DFT results

According to r2SCAN+rVV10, PdAgC2 (P63/mmc) has a D(E) averaged from about 0.2 eV below to about 0.2 eV above EF of 0.460 states/eV per atom.

According to PBEsol, ordered Sn₀.₂Ge₀.₇Si₀.₁ (P1) has a bulk elastic modulus of 62 GPa.

According to PBEsol, CdIn₂HfO₆ (cadmium indium hafnium oxide) (R3) has a static dielectric constant of 15.

At the HSE06 level, Sn3NO4F3 (R3) (at 5 GPa) (remark: doubtful: two programs disagree under PBEsol) shows a theoretical Eg of 2.2 eV.

At the PBEsol level, LaNi2B2 (C2/c) shows a bulk elastic modulus of 159 GPa.

At the r2SCAN level, Ni3N (P6322) (-1.2% biaxial strain in the (10-10) plane) shows a c-axis lattice parameter of 4.189 Å, a ρ of 8.310 g cm⁻³, an average nearest-neighbor distance of 1.854 Å, a shortest bond length from Ni to its first coordination sphere of 1.851 Å, a maximum first-shell bond length around nickel of 1.866 Å and a strain perpendicular to the (101̄0) plane of 1.347 %. As measured, unstrained Ni3N (P6322) has a = 4.594, c = 4.325 Å (powder X-ray diffraction). As measured, unstrained Ni3N (hexagonal, P6322) has a density of 7.66 g/cm³.

According to r2SCAN, SrAlF₆ (strontium aluminum fluoride) (Fm3̄m) has a volume per atom of 19 A^3/atom.

At the WC level, Ca₃PBr₃ (Pm3̄m) (-1.5% uniaxial strain along [001]) shows a ΔE vs. the undeformed cell of 1.925 meV per atom and a uniaxial stress (tension positive) of -1.524 GPa.